* trigonal AuAg2Sn (space group P-3m1): PBEsol ΔE_f 0.04 eV/atom
* TaMo2 (space group P-3m1): r2SCAN elastic stiffness c13 201.6 GPa, elastic stiffness c33 330.3 GPa, elastic stiffness c44 119.0 GPa, free-carrier plasma energy averaged over all directions 7.404 eV, Drude plasma frequency for light polarized in the basal plane 7.256 eV, intraband plasma frequency ω_p (E ∥ c) 7.691 eV
* rhombohedral ordered Sc0.5In0.5N (space group R-3m), +3.6% shear strain between [0001] and [1-100]: PBEsol average electron effective mass 0.69 m₀
* tetragonal NbRhCo2 (space group P4/mmm): PBE density of states N(E) averaged over approximately E_F ± 0.2 eV 0.863 states/eV per atom, mean Fermi velocity ⟨v_F⟩ 3.147 10⁵ m/s
* tetragonal zirconium dioxide, +3% uniaxial strain along [110]: PBEsol mean transverse normal strain -0.532 %
* rhombohedral zinc silicon nitride (ZnSiN2) (space group R-3m), +1% biaxial strain in the (11-20) plane: PBEsol on HSE06 bands with spin–orbit coupling 300 K electron mobility averaged over x, y and z 125.0 cm² V⁻¹ s⁻¹, average in-plane electron mobility at 300 K (strain plane) 124.7 cm² V⁻¹ s⁻¹, out-of-plane electron mobility at 300 K under in-plane strain 125.6 cm² V⁻¹ s⁻¹
* tetragonal silica (SiO2) (space group I4_1/amd): PBEsol D_calc 3.844 g/cm3, average nearest-neighbor distance ⟨d_NN⟩ 1.766 Å, lattice parameter a 3.501 Å, unit-cell parameter c 8.471 Å, shortest Si nearest-neighbor distance 1.766 Å [experimental value: SiO2 (amorphous, fused quartz fiber): density = 2.2 g/cm³]
* matlockite-type SrFCl (space group P4/nmm): LDA V/N 18.4 Å^3/atom [experimental value: volume = 19.74 Å³/atom (diffraction)]